Simulation summary

PBE0@PBE run on stishovite (SiO₂) finished: calculated direct band gap = 8.256 eV [experimental value: optical gap = 8.75 eV (single crystal, 290 K, optical absorption threshold)]
PBE run on L10 NiZn (P4/mmm, #123), biaxially strained by -2.4% in the (001) plane (remark: without LO-TO splitting) finished: highest phonon wavenumber at q = 0 (without LO–TO splitting) = 254 cm^-1
PBEsol run on AlGaN2 (R-3m) finished: mean atomic volume = 8.9 A^3/atom
r²SCAN run on ZnSe finished: Poisson's ratio (Hill) = 0.297, longitudinal sound velocity vl (polycrystalline) = 4.487 km/s, transverse elastic wave velocity in the polycrystal = 2.410 km/s, Debye temperature from elastic wave velocities = 283.3 K [experimental value: Poisson's ratio = 0.28 (polycrystal, CVD), longitudinal speed of sound = 4.58 km/s, transverse speed of sound = 2.46 km/s, Debye temperature = 278.5 K (from elastic constants, ultrasonic elastic constants at low temperature)]
SevenNet-l3i5 (machine-learned potential) run on TiNbVN3 (Imm2) finished: E_f = -1.24 eV per atom
RPBE run on LiLaZn₄Ge₄ (P4mm, #99), +1.5% strain applied along the [110] axis finished: DOS within ~0.2 eV of EF = 0.189 states/eV per atom
revPBE run on Nb₆InPb (Pm3̄, #200) finished: DOS within ~0.2 eV of EF = 1.508 states/eV per atom
rSCAN run on TaSiC₂ (P3m1, #156) finished: DOS within ~0.2 eV of EF = 0.187 states/eV per atom
rev-vdW-DF2 run on LiPd₂Sn (Fm3̄m, #225) finished: DOS within ~0.2 eV of EF = 0.422 states/eV per atom, avg. Fermi velocity vF = 8.282 10⁵ m/s, GH = 17.59 GPa, Young's modulus (Voigt–Reuss–Hill average) = 49.97 GPa, stiffness matrix element C11 = 106.8 GPa, stiffness matrix element C12 = 103.5 GPa
r2SCANh run on ScGaO₃ (Pnma, #62), -1.5% strain applied along the [001] axis finished: calculated direct band gap = 5.757 eV
HSE06 run on HgCd₃S₂Se₂ (P3m1, #156) finished: calculated band gap = 0.88 eV
SCAN run on HfZr₄N₅ (I4/m, #87), biaxially strained by +3.6% in the (100) plane finished: DOS within ~0.2 eV of EF = 0.322 states/eV per atom
PBEsol run on Fe₂Pd (I4/mmm, #139) finished: mean atomic volume = 12.6 A^3/atom
PET-OMAD-S (machine-learned potential) run on Ru2Rh (Cmcm), -3% biaxial strain in the (100) plane, other dimensions held finished: strain energy = 63.07 meV per atom, half-trace of the in-plane stress tensor (compression negative) = -27.35 GPa
PBEsol run on BiRuO₃ (Pm3̄m, #221) finished: mean atomic volume = 12.1 A^3/atom
PBE+D3(BJ) run on SnSSe (Cm, #8), biaxially strained by +2% in the (001) plane, cell otherwise fixed finished: strain energy = 5.027 meV per atom, half-trace of the in-plane stress tensor (compression negative) = 1.641 GPa
AM05 run on CoNiCu (I4mm, #107) finished: DOS within ~0.2 eV of EF = 0.886 states/eV per atom, avg. Fermi velocity vF = 3.175 10⁵ m/s, near-EF spin polarization = -62.70 %, largest local magnetic moment (spin contribution) = 1.568 μB
MACE-MPA-0 (machine-learned potential) run on Al2PbSnO6 (P4/mmm) finished: minimum optical phonon frequency ω_min at the Γ point (imaginary modes negative) = -293.3 cm^-1
PBE run on PtTi (Pm3̄m, #221), lattice fixed to that of CoTi finished: DOS within ~0.2 eV of EF = 1.268 states/eV per atom, avg. Fermi velocity vF = 4.506 10⁵ m/s
PBE run on Cu₂H₂OS (Pm, #6), biaxially strained by +1.6% in the (001) plane, cell otherwise fixed finished: average nearest-neighbor distance = 1.493 Å, minimum distance from Cu to its nearest neighbors = 2.014 Å, maximum first-shell bond length around copper = 2.355 Å
HSE06@PBE run on CdHgZn2Se4 (P3m1), -1% biaxial strain in the (11-20) plane finished: calculated direct band gap = 0.889 eV
r²SCAN run on CoPt₂NiSi₄ (Pm, #6), biaxially strained by -2% in the (010) plane finished: maximum first-shell bond length around platinum = 2.895 Å, (010) out-of-plane strain = 2.465 %
r²SCAN run on Pb₃CdTe₄ (Imma, #74), biaxially strained by -0.8% in the (100) plane finished: unit cell dimension a = 6.489 Å, unit-cell parameter b = 6.440 Å, unit-cell parameter c = 25.17 Å, ρ_calc = 7.859 g/cm^3, average nearest-neighbor distance = 3.073 Å, minimum distance from Pb to its nearest neighbors = 3.120 Å
r²SCAN run on Hg₂Mn₄Se₅Te (P3m1, #156) finished: E_f = -0.64 eV per atom